DFT results

Within r2SCAN meta-GGA, La2Fe2Si2C (space group C2/m) is found to have a max. atomic moment of 1.68 μ_B, a magnetisation μ$_{0M}$ of 0.00 T, an unsigned degree of spin polarisation at E$_{F}$ of 0.0 % and an E(lowest non-FM order) − E(FM) of -81 meV per magnetic atom.

Be$_{2}$FeN$_{2}$ (space group P$\bar{3}$m1) was studied in r2SCAN meta-GGA, where its max. atomic moment equals 3.42 μ_B, its magnetisation μ$_{0M}$ equals 0.00 T and its E(lowest non-FM order) − E(FM) equals -34 meV per magnetic atom.

MnWO4 (manganese tungstate) (space group I41md) was studied in PBE+U, where its max. atomic moment equals 4.10 μ_B, its magnetisation μ$_{0M}$ equals 0.00 T and its E(lowest non-FM order) − E(FM) equals -4 meV per magnetic atom. Experiment gives MnWO4 (wolframite, monoclinic P2/c) an ordered moment of 4.5 μB (for Mn, 9 K, neutron diffraction).

Within r2SCAN meta-GGA, Rb$_{2}$CuCl$_{6}$ (space group C2/c) is found to have a max. atomic moment of 0.57 μ_B, a magnetisation μ$_{0M}$ of 0.00 T and an E(lowest non-FM order) − E(FM) of -1 meV per magnetic atom.